* Sb<sub>2</sub>O<sub>5</sub> [Cmcm]: GGA-PBEsol volume 14.0 Å³/atom [experiment: Sb2O5 (C2/c): volume = 11.37 Å³/atom (diffraction)]
* LaTaO4 [C2/c], (010) surface, 11.4 Å film: GGA-PBEsol mean distance to the nearest neighbour 1.954 Å, distance between the film's outermost nuclei 10.48 Å, shortest distance between two atoms 1.834 Å
* CoCu2 [I4/mmm]: r²SCAN density of states within about 0.2 eV of the Fermi level 0.648 states/eV per atom, mean Fermi velocity 4.215 10⁵ m/s, spin polarisation near the Fermi level -58.54 %, largest spin moment on one atom 1.850 μB
* BaSrF<sub>4</sub> (100) [Pmn2<sub>1</sub>], 8.0 Å thick: HSE06@PBE calculated band gap 7.87 eV